| compound | space group | system | method | remark | result | observed |
|---|---|---|---|---|---|---|
| FeAl5 | I4/mcm, no. 140 | neutral V_Al (2-fold site), 24-atom supercell | WC | - | density of states N(E) averaged over approximately EF ± 0.4 eV 0.616 states/eV per atom; near-EF spin polarization -14.20 %; total spin magnetic moment of the cell 1.956 μ_B; largest on-site spin moment 0.699 μ_B | - |
| NbSiSe | P4/nmm | - | PET-OMAD-S (machine-learned potential) | doubtful: it includes the strain energy of another functional's geometry | formation energy -0.8 eV per atom | - |
| MoWPt4Si6 | Pm, no. 6 | - | revTPSS | doubtful: it includes the strain energy of another functional's geometry | alloy formation enthalpy from the Pmc21 parent compounds MoPt2Si3 and WPt2Si3 -0.409 meV per atom | - |
| RbNa2Bi | Fm-3m, no. 225 | - | PBEsol | - | average volume per atom 32 Å^3/atom | - |
| mitrofanovite Pt3Te4 | R-3m | Rh substituting for Pt (next to 3 Pt and 3 Te), 8.33% Rh | AM05 | - | density of states N(E) averaged over approximately EF ± 0.4 eV 0.366 states/eV per atom | - |
| SnGe5Te6 | Pm, no. 6 | neutral V_Te (site 1 of 4), 24-atom host supercell, chemical potentials taken from the elemental phases | PET-MAD-S 1.6 (machine-learned potential) | - | formation energy 1.6 eV | - |
| LuPo (lutetium polonide) | Fm-3m, no. 225 | (110) surface plane, 8.7 Å thick layer | HSE06 | - | WF 3.5 eV | - |
| TaNb2N3 | Imm2, no. 44 | - | PBEsol | - | density of states N(E) averaged over approximately EF ± 0.4 eV 0.136 states/eV per atom | - |
| Cd4HgSeTe4 | Cm | (010) surface, 9.1 Å film | HISS | - | calculated smallest direct gap 2.176 eV | - |
| PtAg3 | Pm-3m | Zn substituting for Pt, 1 in 8 | PBEsol | - | substitution energy -0.5 eV | - |
| BiSb2GaTe6 | Cm, no. 8 | neutral V_Te (site 5 of 6), 30-atom supercell | r2SCAN+rVV10 | doubtful: the average over energy may be far from the value at the Fermi level itself, and can even change the other way | density of states N(E) averaged over approximately EF ± 0.4 eV 0.242 states/eV per atom | - |
| K2CdSnS4 | C2, no. 5 | I_S (site 2 of 2), I doping level: 25% | rVV10 | doubtful: the moment doesn't fit the electron count, so bands are partly filled on this k-mesh | total spin magnetic moment of the cell 0.824 μ_B; largest on-site spin moment 0.239 μ_B | - |
| Ge7S2Se2Te3 | Cm, no. 8 | neutral Ge_i, 56-atom supercell | HSE06 | - | calculated ε(lowest unoccupied) − ε(highest occupied) 0.000 eV | - |
| Zr4TiIn5 | P4/mmm, no. 123 | - | PBEsol | - | formation energy -0.4 eV per atom | - |
| Pb2SSe(110) surface | I41/amd, no. 141 | 4.2 Å thick layer | HSE06 | - | calculated smallest direct gap 2.439 eV | bulk PbS0.5Se0.5 (alloy, Fm-3m): band gap 0.33 eV (300 K) |
| NiF3 (nickel trifluoride) | R-3, no. 148 | (11-20) surface plane, 12.0 Å thick layer | r²SCAN | - | WF 8.7 eV | - |
| Pb4SSe2Te | P4/mmm | (110) surface, 6.2 Å film | PBEsol | - | E_vac − E_VBM 4.3 eV | - |
| Cs2RbScF6 | Fm-3m, no. 225 | - | r²SCAN | - | average volume per atom 21 Å^3/atom | - |
| Y6CoBr10 | P-1, no. 2 | - | PBEsol | - | calculated band gap Eg 0.0 eV | - |
| Hf5ZrFeSn2 | Amm2, no. 38 | - | PBEsol | - | average volume per atom 20 Å^3/atom | - |
| LaNbO4 (lanthanum niobate) | P2/c, no. 13 | (010) surface plane, 11.3 Å thick layer | PBEsol | - | E_vac − E_VBM 6.8 eV | - |
| TaSn2(010) surface | Fddd, no. 70 | 4.9 Å thick layer | r²SCAN | - | avg. NN distance rNN 2.758 Å; z_max − z_min of the slab's atomic positions 3.487 Å; shortest interatomic distance d_min 2.564 Å | - |
| Cu2NiAsS4 | I-42m, no. 121 | Zn_Cu, site fraction 1/8 | r2SCAN+rVV10 | - | substitution energy -0.6 eV | - |
| Mg2PdSn2(001) surface | I41/amd, no. 141 | 4.9 Å thick layer | N12 | - | calculated band gap Eg 0.0 eV | - |